At the r2SCAN level, Au6Pd2Mg (P42/mnm) shows a volume of 17 Å³/atom. At the r²SCAN+rVV10 level, TiTlCsSe3 (C2/m) shows a volume of 34 Å³/atom. At the r²SCAN+rVV10 level, Al2YbCl8 (I41/acd) shows a volume of 28 Å³/atom. According to r2SCAN, ReZn2LiN4 (Pmn21) has a volume of 12 Å³/atom. At the r2SCAN level, Fr3RuH7 (Fmm2) shows a volume of 19 Å³/atom. According to r2SCAN, CaZn4 (I4/mmm) has a volume of 18 Å³/atom. At the r2SCAN level, Sn2Fe2Sr (Pmmn) shows a volume of 23 Å³/atom. At the r²SCAN+U level, MnCoAg2Cl6 (R3) shows a volume of 22 Å³/atom. According to r2SCAN, Zn3Ni2Sr (Cmcm) has a volume of 17 Å³/atom. At the r²SCAN+rVV10 level, Hg2SnCl2 (R-3m) shows a volume of 32 Å³/atom. At the r²SCAN+rVV10 level, anti-PbCl2-type Rb2Te shows a volume of 45 Å³/atom. At the r2SCAN level, SnAl3La4 (Pmm2) shows a volume of 31 Å³/atom. According to r2SCAN, Zn4Y3Ge4 (Immm) has a volume of 19 Å³/atom. At the r2SCAN level, Nb8C2N (C2/m) shows a volume of 15 Å³/atom. At the r2SCAN level, SrGeRuO6 (P-31c) shows a volume of 13 Å³/atom. At the r2SCAN level, Co2Pd (Pnma) shows a volume of 12 Å³/atom. At the r2SCAN level, Pt2Sr2Ba3 (C2/m) shows a volume of 39 Å³/atom. At the r2SCAN level, Sn2AlLa9 (P4/mmm) shows a volume of 32 Å³/atom. According to r²SCAN+U, MnLi6Br8 (Fm-3m) has a volume of 22 Å³/atom. According to r2SCAN, Zn2AgLa3 (P4/mmm) has a volume of 27 Å³/atom. At the r2SCAN level, RhRuScSb (F-43m) shows a volume of 16 Å³/atom. According to r²SCAN+U, Mn2CoBa3O9 (C2/m) has a volume of 13 Å³/atom. As measured, Sn2Ta (Fddd) has a volume of 22.04 Å³/atom (diffraction). At the r2SCAN level, Sn2Ta (Fddd) shows a volume of 22 Å³/atom. At the r2SCAN level, Pd3NiP2 (Ibam) shows a volume of 14 Å³/atom.